First-principles data

Calculations on ordered In<sub>0.6</sub>Al<sub>0.4</sub>P in C2 with MACE-MPA-0+D3(BJ) (machine-learned potential) yield a bulk modulus B<sub>0</sub> of 89 GPa.
With DFT-PBEsol, we obtain for ZnP<sub>2</sub> in Pna2<sub>1</sub> a calculated E<sub>g</sub> (direct) of 1.747 eV. In experiments on ZnP2 (P41212), the smallest direct gap is 2.46 eV (optical spectra).
Calculations on the (11-20) surface of Pt2AgCu4 in R3m (6.7 Å film) with DFT (r2SCAN) yield a workfunction of 4.6 eV.
With DFT-PBEsol, we obtain for a thin (100)-oriented layer of La<sub>3</sub>Ir (~11 Å thick, outermost La replaced by Pr) a mean NN distance of 2.791 Å, a thickness t measured between outermost atomic centres of 10.03 Å and a nearest-neighbour distance from a substitution site to the rest of the slab of 2.615 Å.
With DFT-PBEsol, we obtain for CaCdFe<sub>2</sub>Ge<sub>4</sub>O<sub>12</sub> in C2 an E<sub>form</sub> of -1.7 eV per atom.
With DFT (r2SCAN), we obtain for CoCuP in P4/nmm a unit cell dimension a of 3.354 Å, a unit-cell parameter c of 6.050 Å, a ρ of 7.488 g/cm^3, a mean NN distance of 2.200 Å and an avg. distance from Cu to its 8 NNs of 2.387 Å.
With v2-sregTM, we obtain for the neutral H interstitial (H<sub>i</sub>) in Si<sub>11</sub>C<sub>3</sub> in Cm (supercell of 42 atoms) an electronic density of states near the Fermi level (within about 0.4 eV) of 0.139 states/eV per atom.
With DFT (r2SCAN), we obtain for Hf<sub>2</sub>Pt<sub>3</sub>Ni<sub>3</sub> in Pmmm a calculated energy gap of 0.0 eV.
Calculations on MoRuIr6Co4 in No. 2 with SevenNet-0 (machine-learned potential) yield a Voigt–Reuss–Hill shear modulus of 54.45 GPa, a Hill Young's modulus E<sub>H</sub> of 152.7 GPa, a largest normal-mode wavenumber at the simulation cell's Brillouin-zone center of 216.0 cm^-1, a ν (Hill average) of 0.402, a polycrystalline P-wave velocity of 4.506 km/s and a v<sub>t</sub> (polycrystal) of 1.822 km/s.
Calculations on P incorporated on the S sublattice (P<sub>S</sub>) (site 1 of 2) in ordered AgGaS<sub>1.5</sub>Te<sub>0.5</sub> in C2 (site fraction 1/12) with DFT (r2SCAN) yield an energy of substitution of 1.7 eV.
With DFT (r2SCAN), we obtain for the Mg<sub>5</sub>Zr<sub>4</sub> (100) surface in I4/mmm (9.8 Å slab) (remark: doubtful) an electronic density of states near the Fermi level (within about 0.2 eV) of 0.660 states/eV per atom.
With MACE-MPA-0 (machine-learned potential), we obtain for Cs<sub>2</sub>RbMnO<sub>4</sub> in Imm2 a bulk modulus B<sub>0</sub> of 20 GPa.